DFT results

When a neutral Si antisite on the Ge site ($\mathrm{Si_{Ge}}$) in YIr$_6$Ge$_3$Si in P$\bar{6}$m2, No. 187 (33-atom cell) is calculated with LAK, the density of states N(E) averaged over approximately E$_F$ ± 0.4 eV is 0.316 states/eV per atom.
When a neutral Os vacancy in Sr2TiOsO6 in Fm-3m (40-atom cell) is calculated with rMS-RPBEl, the density of states N(E) averaged over approximately E$_F$ ± 0.4 eV is 0.458 states/eV per atom.
When Zr substituting for Ti in γ-TiAl in P4/mmm (1 in 16) is calculated with HSE06, the density of states N(E) averaged over approximately E$_F$ ± 0.4 eV is 0.604 states/eV per atom.
We ran HSE06 on a neutral Nb vacancy in ZrTa2NbN4 in P-6m2 (32-atom cell) and found that its density of states N(E) averaged over approximately E$_F$ ± 0.4 eV is 0.248 states/eV per atom.
When La$_4$SbSe$_2$S in Imma, No. 74 is calculated with WC, the density of states N(E) averaged over approximately E$_F$ ± 0.4 eV is 0.541 states/eV per atom.
We ran HSE06 on Hf$_5$Si$_3$ in P6$_3$/mcm, No. 193 and found that its density of states N(E) averaged over approximately E$_F$ ± 0.4 eV is 0.365 states/eV per atom.
We ran r2SCAN+D3(BJ)-ATM on MgZrGa$_2$ in P4/mmm, No. 123 and found that its density of states N(E) averaged over approximately E$_F$ ± 0.4 eV is 0.290 states/eV per atom.
We ran rMS-RPBEl on a neutral Sc vacancy defect ($\mathrm{Vac_{Sc}}$) in ScPd$_5$In$_2$ in I4/mmm, No. 139 (32-atom cell) and found that its density of states N(E) averaged over approximately E$_F$ ± 0.4 eV is 0.419 states/eV per atom.
We ran HSE06 on CaPtP in P2$_1$3, No. 198 (remark: doubtful: the average over energy may be far from the value at the Fermi level itself, and can even change the other way) and found that its density of states N(E) averaged over approximately E$_F$ ± 0.4 eV is 0.247 states/eV per atom.
When Nb3Se in Pm-3n is calculated with HSE06, the density of states N(E) averaged over approximately E$_F$ ± 0.4 eV is 0.452 states/eV per atom.
We ran r2SCAN+SOC on CaLaPt4Sn2 in P-6m2 and found that its density of states N(E) averaged over approximately E$_F$ ± 0.4 eV is 0.483 states/eV per atom.
We ran OFR2 on Ti$_{12}$InSn$_3$ in Pmmm, No. 47 and found that its density of states N(E) averaged over approximately E$_F$ ± 0.4 eV is 1.476 states/eV per atom.
When a neutral Sn vacancy defect ($\mathrm{Vac_{Sn}}$) (site 5 of 5) in Sn$_5$Ge$_4$Si in Cm, No. 8 (30-atom cell) is calculated with OFR2, the density of states N(E) averaged over approximately E$_F$ ± 0.4 eV is 0.276 states/eV per atom.
We ran PBEsol on Zr2TiGaC in Cmcm and found that its density of states N(E) averaged over approximately E$_F$ ± 0.4 eV is 0.747 states/eV per atom, its frequency of the highest optical mode at Γ in the computed cell is 605.6 cm⁻¹ and its ΔE$_{mix}$ vs. Cmcm Ti$_3$GaC and Cmcm Zr$_3$GaC is 42.17 meV atom⁻¹.
Measurements on Sr2Cu2CoO2S2 (I4/mmm) find an ordered moment of 3.81 μB (for Co, powder neutron diffraction). When Sr$_2$Cu$_2$CoO$_2$S$_2$ in I4/mmm, No. 139 is calculated with vdW-DF2, the density of states N(E) averaged over approximately E$_F$ ± 0.4 eV is 0.459 states/eV per atom, the spin polarization near E$_F$ is -50.60 % and the largest local magnetic moment (spin contribution) is 1.106 Bohr magnetons.
When an Au substitutional on Cu ($\mathrm{Au_{Cu}}$) (site 2 of 4) in ζ-Cu$_{10}$Sn$_3$ in P6$_3$/m, No. 176 (1 in 20) is calculated with MS0, the density of states N(E) averaged over approximately E$_F$ ± 0.4 eV is 0.229 states/eV per atom.
We ran PBEsol on a Cd substitutional on In ($\mathrm{Cd_{In}}$) in Yb$_2$Pd$_2$In in P4/mbm, No. 127 (1 in 6) (remark: doubtful) and found that its density of states N(E) averaged over approximately E$_F$ ± 0.4 eV is 0.360 states/eV per atom.
When Hf$_3$Ti$_3$Mo$_2$N$_8$ in P2/m, No. 10 is calculated with r2SCAN, the density of states N(E) averaged over approximately E$_F$ ± 0.4 eV is 0.473 states/eV per atom.
We ran PBEsol on an Al substitutional on Zn ($\mathrm{Al_{Zn}}$) in BaAuZn$_2$Si in I4mm, No. 107 (1 in 10) and found that its density of states N(E) averaged over approximately E$_F$ ± 0.4 eV is 0.388 states/eV per atom.
We ran HSE06 on Ta substituting for W (site 2 of 3) in V6W5Mo in C2/m (1 in 10) and found that its density of states N(E) averaged over approximately E$_F$ ± 0.4 eV is 0.781 states/eV per atom.
When a Ni substitutional on Ti ($\mathrm{Ni_{Ti}}$) in CaTi$_2$O$_4$ in Cmcm, No. 63 (1 in 12) is calculated with PBEsol, the density of states N(E) averaged over approximately E$_F$ ± 0.4 eV is 0.434 states/eV per atom, the spin polarization near E$_F$ is -10.03 %, the total spin moment per cell is 0.789 Bohr magnetons and the largest local magnetic moment (spin contribution) is 0.971 Bohr magnetons.
We ran r2SCAN on AlB$_2$ (aluminium diboride) in P$\bar{3}$m1, No. 164 and found that its density of states N(E) averaged over approximately E$_F$ ± 0.4 eV is 0.112 states/eV per atom.
When Ga substituting for Sc in AlB2-type ScB2 in P6/mmm (25% Ga) is calculated with r2SCAN, the density of states N(E) averaged over approximately E$_F$ ± 0.4 eV is 0.289 states/eV per atom.
We ran MS-PBEl on TaNb$_3$Ni$_4$Pt$_4$ in Pmm2, No. 25 and found that its density of states N(E) averaged over approximately E$_F$ ± 0.4 eV is 0.654 states/eV per atom.